Compound & Space group & System & measured & Theory & Remark & Result \\
\hline
Cu₂ScAlO₄ & P3̄m1, no. 164 & - & - & PBEsol & - & volume 11.3 Å³ per atom \\
Cd₂SnSe₂Te & P3m1, no. 156 & pressure: 1.5 GPa & - & PBE & - & change in volume -2.688 % \\
ScVC₂ & R3̄m, no. 166 & - & - & PET-MAD-S 1.6 (machine-learned potential) & - & shear modulus (Hill average) 169.8 GPa; Young's modulus (Hill average) 407.1 GPa; elastic constant C11 431.1 GPa; elastic constant C12 114.5 GPa; elastic constant C13 113.8 GPa; elastic constant C33 481.9 GPa \\
Al₃B₅N₈ & P3m1, no. 156 & pressure: 0.5 GPa & - & PBE+D3(BJ) & - & change in volume -1.378 % \\
RuNiCl₆ & - & isolated sheet, in-plane strain: -1%, biaxial & - & MACE-MPA-0 (machine-learned potential) & without LO-TO splitting & highest zone-center phonon frequency 308 cm⁻¹ \\
Sr₂ZrHfO₆ & Fm3̄m, no. 225 & - & - & PBE+rVV10L & - & hole mass (harmonic mean over directions) 1.247 m_e \\
SrMgNi₄O₈ & I4̄m2, no. 119 & moments aligned ferromagnetically & - & PBEsol & - & largest spin moment on one atom 0.665 μB \\
CrSBr & Pmmn, no. 59 & +1.6% strain along the [001] axis, no transverse cell relaxation & unstrained CrSBr (orthorhombic layered van der Waals, Pmmn): saturation moment per atom = 0.9167 μB (single crystal, in a saturating field, magnetization) & LDA (VWN) & - & net magnetic moment 1.00 μB per atom \\
NiSb & Fm-3m & - & NiSb (P63/mmc): formation enthalpy = -20 kcal/mol (298 K) & PW91 & - & formation energy 0.00 eV per atom \\
NiCuAl₃ & I4mm, no. 107 & - & - & PBEsol & - & density of states within about 0.2 eV of the Fermi level 0.403 states/eV per atom \\
In5GaN6 & P31m & +2% uniaxial strain along [1-100] & - & LDA & - & mean transverse strain -0.630 % \\
CsCl-type MgSc & - & Pmma before structural optimization & - & PBEsol & - & formation energy -0.03 eV per atom \\